We ran PBE+D2 on monoclinic Al₂Ga₃N₆Y (space group No. 8) and found that its hole effective mass mh* harmonically averaged over directions is 1.191 m_e.
When trigonal ordered InP₀.₅As₀.₅ (space group No. 156) (+3% (0001) biaxial strain, out-of-plane dimension fixed) is calculated with r²SCAN, the lowest optical phonon frequency at Γ (imaginary shown as negative) is 31.37 1/cm.
We ran PET-OMat-S (machine-learned potential) on TiCo2Bi (space group Fm-3m) (remark: without LO-TO splitting) and found that its highest Γ-point phonon frequency is 176 1/cm.
When tetragonal BaO₆Pb₂Sr (space group No. 123) is calculated with GGA-PBE, the E_form is -1.71 eV per atom.
We ran r²SCAN on SnGe (space group F-43m) and found that its bulk modulus B is 55 GPa.
We ran r²SCAN on hexagonal SSeW (space group No. 187) (in the ReSSe lattice) and found that its theoretical minimum direct energy gap is 1.356 eV. Measurements on SSeW (alloy, P63/mmc) find an optical gap of 1.77 eV (1 layer, micro-photoluminescence peak).
We ran GGA-PBEsol on rhombohedral MgNiO₆Ti₂ (space group No. 146) (at 5 GPa) and found that its change in cell volume is -2.506 %.
We ran r²SCAN on LiBaLuTeO6 (space group F-43m) (remark: doubtful) and found that its E_form is -2.27 eV per atom.
We ran SevenNet-l3i5 (machine-learned potential) on trigonal AsGaInSb (space group No. 156) (under biaxial strain of +0.8% in the (10-10) plane) and found that its E_strain is 0.794 meV/atom and its mean in-plane stress σ∥ (positive = tensile) is 0.524 GPa.
When Al8P7As (space group R3m) (+0.75% biaxial strain in the (0001) plane) is calculated with GGA-PBE, the mean atomic volume is 21.4 Å³/atom.
When monoclinic Ge₂O₈SiSn (space group No. 12) (+3% (001) biaxial strain, out-of-plane dimension fixed) is calculated with LDA, the conduction-band effective mass is 0.23 m_e.
We ran r²SCAN on monoclinic AlAs₆Ga₅ (space group No. 8) (under biaxial strain of -1% in the (001) plane) and found that its mean atomic volume is 22.5 Å³/atom.
We ran GGA-PBEsol on monoclinic Al₂As₂GaSb (space group No. 8) and found that its mean atomic volume is 25.4 Å³/atom.
We ran GGA-PBE on FeGeSi (space group Ima2) (no spin) (remark: doubtful: it includes the strain energy of another functional's geometry) and found that its total energy with respect to the ferromagnetically initialised solution is 101.2 meV per Fe atom.
When orthorhombic Si₄TaTi₂Zr (space group No. 65) is calculated with GGA-PBEsol, the E_form is -0.53 eV per atom.
We ran MACE-MPA-0 (machine-learned potential) on Mg3Zn5O8 (space group P3m1) (P3m1 order with 12% unlike pairs) and found that its energy relative to the P3m1 ordering with 25% unlike pairs is 0.645 meV/atom.
When tetragonal AlInP₃Y (space group No. 107) is calculated with GGA-PBE, the theoretical electronic band gap is 0.00 eV.
When monoclinic CrO₂Pd (space group No. 12) (under biaxial strain of -1% in the (001) plane) is calculated with PET-OMat-S (machine-learned potential) (remark: doubtful), the E_strain is 2.090 meV/atom and the mean in-plane stress σ∥ (positive = tensile) is -2.870 GPa.
When hexagonal BiP₃Y₂ (space group No. 187) (in the Y₂TlP₃ lattice) is calculated with GGA-PBEsol, the avg. NN distance rNN is 2.798 Å and the avg. NN distance at the Bi site (6 neighbors) is 2.893 Å.
When TaNbO5 (space group Pmm2) is calculated with HSE06@PBE, the theoretical minimum direct energy gap is 4.547 eV.
When trigonal AlMn₇Sc₄ (space group No. 164) (-1% [11-20] uniaxial strain) is calculated with GGA-PBEsol, the theoretical electronic band gap is 0.00 eV.
When orthorhombic perovskite rubidium niobate (under uniaxial strain of +2.4% in the [001] direction, other dimensions fixed) is calculated with GGA-PBEsol (remark: without LO-TO splitting), the highest Γ-point phonon frequency is 626 1/cm.
When rhombohedral O₆Sc₃Y (space group No. 146) (+0.8% [0001] uniaxial strain) is calculated with GGA-PBEsol (remark: doubtful), the hole effective mass mh* harmonically averaged over directions is 1.116 m_e.
We ran rev-vdW-DF2 on trigonal Mo₃ReS₅Se₃ (space group No. 156) (under uniaxial strain of +2.4% in the [11-20] direction, other dimensions fixed) and found that its theoretical electronic band gap is 0.00 eV.